{"compound": "Al4As4InSb", "space_group": "I-4m2", "method": "PET-OMat-S (machine-learned potential)", "average volume per atom [Å³/atom]": 26}
{"compound": "AlMn", "space_group": "P4/mmm", "system": "-2.25% uniaxial deformation along [001]", "method": "MS-PBEl", "average volume per atom [Å³/atom]": 13}
{"compound": "CW2", "space_group": "P-31m", "method": "mBEEF", "average volume per atom [Å³/atom]": 12}
{"compound": "In6Pd", "space_group": "P4/mmm", "method": "HSE12s+SOC", "average volume per atom [Å³/atom]": 25}
{"compound": "Li2MgCdF6", "space_group": "P4/mmm", "method": "PET-MAD-S 1.6+D3(BJ) (machine-learned potential)", "average volume per atom [Å³/atom]": 14}
{"compound": "C2NSc6", "space_group": "C2/m", "method": "r2SCAN meta-GGA", "average volume per atom [Å³/atom]": 17}
{"compound": "PbCu2O2", "space_group": "I41/amd", "observed": "PbCu2O2 (C2/c): volume 15.08 Å³/atom (diffraction)", "method": "MACE-MPA-0 (machine-learned potential)", "average volume per atom [Å³/atom]": 15}
{"compound": "Al4CoMn8Ni3", "space_group": "P-43m", "system": "+0.8% uniaxial deformation along [110]", "method": "SevenNet-0 (machine-learned potential)", "average volume per atom [Å³/atom]": 12}
{"compound": "BiCa2FeO6", "space_group": "C2/m", "method": "PET-OMat-S (machine-learned potential)", "remark": "not the ground state", "average volume per atom [Å³/atom]": 13}
{"compound": "MgTe", "space_group": "P42/mnm", "system": "-1% uniaxial deformation along [100]", "observed": "unstrained MgTe (P63mc): volume 33.00 Å³/atom (diffraction)", "method": "HSE06 hybrid DFT", "average volume per atom [Å³/atom]": 35}
{"compound": "Cl6Cs2NaSm", "space_group": "Fm-3m", "system": "under 6 GPa", "method": "DFT (PBEsol)", "average volume per atom [Å³/atom]": 26}
{"compound": "C5H5FIN", "space_group": "P21/m", "method": "r²SCAN+D3(BJ)", "average volume per atom [Å³/atom]": 14}
{"compound": "CoFe2Ge", "space_group": "F-43m", "method": "DFT-LDA", "average volume per atom [Å³/atom]": 11}
{"compound": "AgCuIn2", "space_group": "P-6m2", "method": "BEEF-vdW", "average volume per atom [Å³/atom]": 21}
{"compound": "IrO6PtSr2", "space_group": "P-3m1", "method": "DFT (PBEsol)", "average volume per atom [Å³/atom]": 14}
{"compound": "GeLa6Pb2", "space_group": "Amm2", "method": "SevenNet-0 (machine-learned potential)", "remark": "doubtful", "average volume per atom [Å³/atom]": 34}
{"compound": "AuGe4K3", "space_group": "Pmmn", "observed": "volume 30.13 Å³/atom (diffraction)", "method": "PET-OMat-S+D3(BJ) (machine-learned potential)", "average volume per atom [Å³/atom]": 29}
{"compound": "PbSe3Ti", "space_group": "Pm-3m", "method": "r2SCAN meta-GGA", "average volume per atom [Å³/atom]": 25}
{"compound": "Cu3Ni2PtRh2", "space_group": "Cm", "method": "r2SCAN meta-GGA", "average volume per atom [Å³/atom]": 12}
{"compound": "GeSe2Sn", "space_group": "R-3m", "system": "+1% uniaxial deformation along [11-20]", "method": "mBEEF", "average volume per atom [Å³/atom]": 25}
{"compound": "AlAs2GaIn2P2", "space_group": "Cmm2", "method": "r2SCAN meta-GGA", "average volume per atom [Å³/atom]": 24}
{"compound": "C4CrNb2Ti", "space_group": "C2/m", "method": "MACE-MPA-0 (machine-learned potential)", "average volume per atom [Å³/atom]": 10}
{"compound": "Al2AsIn4P3Sb2", "space_group": "R3", "method": "PET-OMat-S+D3(BJ) (machine-learned potential)", "average volume per atom [Å³/atom]": 27}
{"compound": "Cu3Ge4O12Sr", "space_group": "Im-3", "method": "r2SCAN meta-GGA", "average volume per atom [Å³/atom]": 10}